Task: estimate the DFT-r2SCAN result for a Cu_{Pt} center in Pt4Ag5 (I4/mmm) (1-in-12 replacement).
Answer: lattice parameter a 8.553 Å, unit cell dimension c 3.975 Å, average bond length at the dopant site (12 nearest neighbors) 2.800 Å and ΔV_atom/V_atom -0.749 %

Q: What does DFT-PBEsol give for a Na_{Li} center in LiUO3 (R3c) (1-in-8 replacement)?
A: The lattice parameter a is 5.459 Å, the unit cell dimension c is 14.91 Å, the average bond length at the dopant site (3 nearest neighbors) is 2.204 Å and the ΔV_atom/V_atom is 1.945 %.

Q: What does DFT-HSE06 give for β-gallium sesquiselenide (Cc)?
A: The lattice parameter a is 6.745 Å, the lattice constant b is 11.87 Å and the unit cell dimension c is 6.706 Å.
Measurements on Ga2Se3 (Cc) find a = 6.661, b = 11.652, c = 6.649 Å (X-ray powder diffraction, on the paper's own axes).

Q: What does DFT-r2SCAN give for a Ta_{Nb} center in Hf2NbSb (P4/mmm) (doped with 12.5% tantalum)?
A: The lattice parameter a is 3.633 Å, the unit cell dimension c is 6.249 Å, the average bond length at the dopant site (10 nearest neighbors) is 3.020 Å and the ΔV_atom/V_atom is -0.022 %.

Task: estimate the DFT-r2SCAN result for BaRhGe3 (I4mm).
Answer: lattice parameter a 4.540 Å, unit cell dimension c 10.30 Å, calculated density 7.167 g/cm3, mean nearest-neighbour (NN) spacing 2.673 Å and closest atom–atom distance 2.501 Å
Measurements on BaRhGe3 (I4mm) find a = 4.524, c = 10.274 Å.

Q: What does DFT-r2SCAN give for a Ge_{Sb} center in Ba2HgSbBi (Cmc21) (1-in-6 replacement)?
A: The lattice parameter a is 4.956 Å, the lattice constant b is 18.76 Å, the unit cell dimension c is 8.377 Å, the average bond length at the dopant site (2 nearest neighbors) is 2.766 Å and the ΔV_atom/V_atom is -0.601 %.

Task: estimate the DFT-PBEsol result for potassium sulfhydrate (Pmc21).
Answer: lattice parameter a 8.449 Å, calculated density 1.302 g/cm3, mean nearest-neighbour (NN) spacing 1.954 Å and closest atom–atom distance 1.356 Å
Experiment gives KHS (B22, R-3m) a density of 1.71 g/cm³.

Task: estimate the DFT-r2SCAN result for TaRu3 (C2/m).
Answer: lattice parameter a 5.452 Å, lattice constant b 5.452 Å and unit cell dimension c 8.293 Å

Task: estimate the DFT-r2SCAN result for Ru substituting for Al in Sr2AlNbO6 (Fm-3m) (1 in 4).
Answer: lattice parameter a 7.834 Å, average bond length at the dopant site (6 nearest neighbors) 1.977 Å and ΔV_atom/V_atom 1.809 %

Task: estimate the DFT-r2SCAN result for wurtzite indium monoantimonide.
Answer: lattice parameter a 4.623 Å and unit cell dimension c 7.609 Å
Experiment gives InSb (P63mc) a = 4.571, c = 7.522 Å (nanostructure, X-ray diffraction).

Task: estimate the DFT-HSE06 result for a Cl_{O} center in Cs3MoO3F3 (R3) (1-in-9 replacement).
Answer: lattice parameter a 6.803 Å, unit cell dimension c 16.87 Å, ⟨dNN⟩ at the dopant site 2.499 Å and ΔV_atom/V_atom 4.162 %

Q: What does r²SCAN+D3(BJ) give for a Cr_{Ga} center in β-gallium monosulfide (P63/mmc) (1-in-16 replacement)?
A: The lattice parameter a is 3.589 Å, the unit cell dimension c is 15.35 Å, the average bond length at the dopant site (4 nearest neighbors) is 2.341 Å and the ΔV_atom/V_atom is -0.108 %.

Task: estimate the DFT-r2SCAN result for Rb2NaInF6 (Fm-3m).
Answer: lattice parameter a 8.659 Å
Experimentally, it has a = 8.674 Å (cubic elpasolite).

Q: What does DFT-r2SCAN give for an Al_{Sn} center in IrSn (P-3m1) (1-in-18 replacement)?
A: The lattice parameter a is 3.964 Å, the unit cell dimension c is 5.647 Å, the average bond length at the dopant site (6 nearest neighbors) is 2.577 Å and the ΔV_atom/V_atom is -1.029 %.

Q: What does r²SCAN+D3(BJ) give for a Br_{Se} center (6-fold site) in Sb2SeTe2 (P-1) (1-in-6 replacement)?
A: The lattice parameter a is 4.289 Å, the lattice constant b is 11.05 Å, the unit cell dimension c is 11.29 Å, the average bond length at the dopant site (6 nearest neighbors) is 3.177 Å and the ΔV_atom/V_atom is 1.424 %.

Task: estimate the DFT-r2SCAN result for a Sb_{Te} center (site 3 of 3) in Cd5HgTe6 (P1) (1-in-18 replacement).
Answer: lattice parameter a 6.543 Å, lattice constant b 8.014 Å, unit cell dimension c 9.275 Å, average bond length at the dopant site (4 nearest neighbors) 2.755 Å and ΔV_atom/V_atom -0.276 %